Computed values

With DFT (PBEsol), we obtain for Y substituting for Ba in cubic BaF2 [Fm-3m] (1 in 8) a calculated max. energy gap near EF of 5.903 eV and a calculated energy gap between occupied and unoccupied states of 0.000 eV. In experiments on undoped BaF2 (Fm-3m), the band gap is 10.5 eV.
With PBE+D3(BJ), we obtain for Sb substituting for Sn in CdSnF6 [R-3] (under +3% of biaxial strain in the (0001) plane, 1 in 4) a calculated max. energy gap near EF of 2.675 eV and a calculated energy gap between occupied and unoccupied states of 0.072 eV.
Calculations on a neutral Mg vacancy in cubic magnesium germanide (supercell size: 24 atoms) with r2SCAN meta-GGA yield a calculated max. energy gap near EF of 0.518 eV and a calculated energy gap between occupied and unoccupied states of 0.000 eV. Measurements on undoped Mg2Ge (Fm-3m) find a band gap of 0.54 eV (polycrystal).
With HSE06 hybrid DFT, we obtain for Al3ScO6 [Cm, no. 8] a calculated max. energy gap near EF of 6.226 eV and a calculated energy gap between occupied and unoccupied states of 6.226 eV.
Calculations on a neutral Zr-on-Cd antisite (site 2 of 2) in Cd2HfZrO6 [R3] (30-atom cell) with HSE03 yield a calculated max. energy gap near EF of 2.280 eV and a calculated energy gap between occupied and unoccupied states of 0.457 eV.
Calculations on a P substitutional on S (next to 2 Zn) in ZnCd2MgS2O2 [Amm2, no. 38] (on 1 of 8 sublattice sites) with HSE06 hybrid DFT yield a calculated max. energy gap near EF of 1.315 eV, a calculated energy gap between occupied and unoccupied states of 0.000 eV, a total spin magnetic moment of the cell of 1 μB and a maximum atom-resolved spin moment of 0.293 μB.
Calculations on Bi substituting for Se in defect chalcopyrite HgGa2Se4 [I-4] (25% Bi) with r2SCAN meta-GGA yield a calculated max. energy gap near EF of 0.501 eV and a calculated energy gap between occupied and unoccupied states of 0.000 eV. In the lab, undoped HgGa2Se4 (defect chalcopyrite, I-4) shows a band gap of 1.95 eV (298 K).
With HSEsol, we obtain for a Sb substitutional on W (site 2 of 2) in Mo2W2S7Se [Cm, no. 8] (on 1 of 4 sublattice sites) a calculated max. energy gap near EF of 0.274 eV and a calculated energy gap between occupied and unoccupied states of 0.000 eV.
With PBE+D3, we obtain for Zn2MgO3 [Cm, no. 8] a calculated max. energy gap near EF of 1.631 eV and a calculated energy gap between occupied and unoccupied states of 1.631 eV. Experimentally, Zn2MgO3 (alloy, P63mc) has a band gap of 3.99 eV (film, optical transmission).
Calculations on a neutral Hg vacancy in HgCdMgTe3 [Imm2, no. 44] (supercell size: 30 atoms) with DFT (PBEsol) yield a calculated max. energy gap near EF of 0.759 eV and a calculated energy gap between occupied and unoccupied states of 0.000 eV.
With DFT-LDA, we obtain for a Sb substitutional on S (site 3 of 4) in Zn3HgS4 [Pm, no. 6] ((010) biaxial strain ε = +2% (a {11-20} plane of the underlying hexagonal structure), substituted fraction 1/16) a calculated max. energy gap near EF of 0.625 eV and a calculated energy gap between occupied and unoccupied states of 0.000 eV.
Calculations on a neutral N interstitial in GeSiN2O [Cc, no. 9] (supercell size: 30 atoms) with DFT (PBE) yield a calculated max. energy gap near EF of 1.648 eV and a calculated energy gap between occupied and unoccupied states of 1.354 eV.
With r2SCAN meta-GGA, we obtain for LiNaGeTeO6 [R3, no. 146] a calculated max. energy gap near EF of 3.949 eV and a calculated energy gap between occupied and unoccupied states of 3.949 eV.
Calculations on rock-salt PbTe [Fm-3m] with DFT (PBEsol) yield a calculated max. energy gap near EF of 0.612 eV and a calculated energy gap between occupied and unoccupied states of 0.612 eV. In experiments on it, the band gap is 0.31 eV (rock salt, 300 K).
Calculations on GeSiO4 [C2] with DFT-LDA yield a calculated max. energy gap near EF of 4.174 eV and a calculated energy gap between occupied and unoccupied states of 4.174 eV.
With HSE06@PBE, we obtain for a neutral O vacancy in magnesia (MgO) (supercell size: 32 atoms) a calculated max. energy gap near EF of 4.109 eV and a calculated energy gap between occupied and unoccupied states of 4.109 eV. In experiments on undoped MgO (Fm-3m), the band gap is 7.8 eV (direct).